DFT results

AM05 predicts that helvine (Be3Mn4Si3O12S) has a second-order elastic constant C33 of 160 GPa, a second-order elastic constant C44 of 52.0 GPa and a second-order elastic constant C66 of 52.0 GPa.
Experiment gives MgSiO3 (R-3) a C33 of 382 GPa (ilmenite, single crystal), a C44 of 104 GPa (single crystal, Brillouin spectroscopy at room conditions) and a C66 of 152 GPa (ilmenite, single crystal). revTPSS gives ilmenite-type MgSiO3 a second-order elastic constant C33 of 352 GPa, a second-order elastic constant C44 of 104 GPa and a second-order elastic constant C66 of 146 GPa.
In the lab, GdAl2 (Fd-3m) shows a C44 of 64.61 GPa (4 K, measured elastic constants). vdW-DF-cx gives GdAl2 in Fd-3m a second-order elastic constant C33 of 170 GPa, a second-order elastic constant C44 of 60.7 GPa and a second-order elastic constant C66 of 60.7 GPa.
Measurements on CuBr (F-43m) find a C44 of 14.7 GPa. BLYP gives γ-CuBr in F-43m, no. 216 a second-order elastic constant C33 of 43.9 GPa, a second-order elastic constant C44 of 18.4 GPa and a second-order elastic constant C66 of 18.4 GPa.
vdW-DF3-opt2 gives B1 YbTe a second-order elastic constant C33 of 118 GPa, a second-order elastic constant C44 of 19.7 GPa and a second-order elastic constant C66 of 19.7 GPa.
BLYP gives CeCoIn5 in P4/mmm, no. 123 a second-order elastic constant C33 of 87.7 GPa, a second-order elastic constant C44 of 23.8 GPa and a second-order elastic constant C66 of 33.6 GPa.
vdW-DF2 predicts that Ba2YCu3O7 in Pmmm has a second-order elastic constant C33 of 120 GPa, a second-order elastic constant C44 of 43.1 GPa and a second-order elastic constant C66 of 74.6 GPa.
vdW-DF-cx predicts that Li2GeO3 in Cmc2_1, no. 36 has a second-order elastic constant C33 of 124 GPa, a second-order elastic constant C44 of 50.8 GPa and a second-order elastic constant C66 of 34.5 GPa.
r2SCAN+D4 predicts that monoclinic ZrO2 has a second-order elastic constant C33 of 234 GPa, a second-order elastic constant C44 of 89.4 GPa and a second-order elastic constant C66 of 133 GPa.
Experiment gives WSi2 (I4/mmm) a C33 of 552.3 GPa, a C44 of 211.6 GPa and a C66 of 217.5 GPa. r2SCAN+D4 gives alpha-WSi2 a second-order elastic constant C33 of 599 GPa, a second-order elastic constant C44 of 225 GPa and a second-order elastic constant C66 of 223 GPa.
BLYP gives Ti2CS in P6_3/mmc, no. 194 a second-order elastic constant C33 of 324 GPa, a second-order elastic constant C44 of 131 GPa and a second-order elastic constant C66 of 107 GPa.
In the lab, FeSi (P213) shows a C44 of 125.2 GPa (single crystal, 300 K). MS2 predicts that epsilon-FeSi has a second-order elastic constant C33 of 462 GPa, a second-order elastic constant C44 of 186 GPa and a second-order elastic constant C66 of 186 GPa.
vdW-DF-cx predicts that Ni3Sn4 in C2/m has a second-order elastic constant C33 of 182 GPa, a second-order elastic constant C44 of 67.1 GPa and a second-order elastic constant C66 of 50.6 GPa.
BEEF-vdW gives CrOCl in Pmmn, no. 59 a second-order elastic constant C33 of 26.4 GPa, a second-order elastic constant C44 of 8.2 GPa and a second-order elastic constant C66 of 52.0 GPa.
As measured, CaO (Fm-3m) has a C44 of 81 GPa (NaCl type, single crystal, 298 K, adiabatic). r2SCAN meta-GGA predicts that rock-salt CaO has a second-order elastic constant C33 of 232 GPa, a second-order elastic constant C44 of 79.4 GPa and a second-order elastic constant C66 of 79.4 GPa.
r2SCAN meta-GGA predicts that rock-salt CaSe in Fm-3m, no. 225 has a second-order elastic constant C33 of 116 GPa, a second-order elastic constant C44 of 29.8 GPa and a second-order elastic constant C66 of 29.8 GPa.